Q: What does DFT (PBEsol) give for Lu2Si2O7 (Fd-3m)?
A: The atomic volume is 9.8 A^3/atom.
Experimentally, Lu2Si2O7 (C2/m) has a volume of 12.51 Å³/atom (293 K, diffraction).

Q: What does PBE+D3(BJ) give for MoSSe (P$\bar{6}$m2)?
A: The C33 is 64.45 GPa, the C44 is 21.77 GPa and the Poisson's ratio (Hill) is 0.202.